## monoclinic ordered Mg₀.₅Zn₀.₅Br₂ (P2/m, No. 10)
rev-vdW-DF2 results
formation energy: -1.4 eV per atom

## Ga2AlPAs2 (I-4m2), +2% biaxial strain in the (001) plane
HSE06@PBE results
calculated band gap: 1.5 eV

## tetragonal Pb₃Cd₃S₂Se₄ (P4mm, No. 99), (110) biaxial strain, ε = -0.8%
PBE results
energy relative to the unstrained cell: 1.473 meV/atom
mean in-plane stress, positive in tension: -1.018 GPa

## orthorhombic Li₃BiAs₂Cl₂ (Fmm2, No. 42), pressurized to 3 GPa
PBEsol results
remark: doubtful
density of states within about 0.2 eV of the Fermi level: 0.235 states/eV per atom

## rock-salt ZrC, uniaxial strain ∥ [001]: +1.5%
PET-MAD-S 1.6 (machine-learned potential) results
volume: 13 Å³ per atom
lab value: unstrained ZrC (Fm-3m): volume = 12.98 Å³/atom (298 K, diffraction)

## cubic NaLuZr₂O₆ (Fm3̄m, No. 225)
PBE results
density: 5.682 g/cm³
mean distance to the nearest neighbour: 2.227 Å
lattice constant a: 8.227 Å
mean distance from the Lu site to its 12 nearest neighbours: 2.909 Å

## beta-Si₃N₄, +3.6% [11̄00] uniaxial strain, lateral dimensions fixed
PBE results
calculated smallest direct gap: 4.324 eV
lab value: unstrained Si3N4 (γ, spinel, Fd-3m): band gap = 5.05 eV (direct)

## trigonal ordered Sn₀.₆₂₅Si₀.₃₇₅ (P3m1, No. 156)
GFN1-xTB (tight binding) results
lowest optical phonon at the zone centre (negative if imaginary): 16.22 cm⁻¹

## HfMo (Pm-3m)
PET-OMat-S (machine-learned potential) results
remark: without LO-TO splitting
highest zone-center phonon: 170 cm⁻¹

## ZnTe (F-43m), -2% biaxial strain in the (110) plane
PBEsol+D3(BJ) results
volume: 26 Å³ per atom
lab value: unstrained ZnTe (F-43m): volume = 28.08 Å³/atom (diffraction)

## trigonal Ge₅Si₇ (P3m1, No. 156)
revPBE results
electron effective mass: 0.28 electron masses

## chalcopyrite MgSiAs₂
PET-OMat-S (machine-learned potential) results
remark: without LO-TO splitting
highest zone-center phonon: 377 cm⁻¹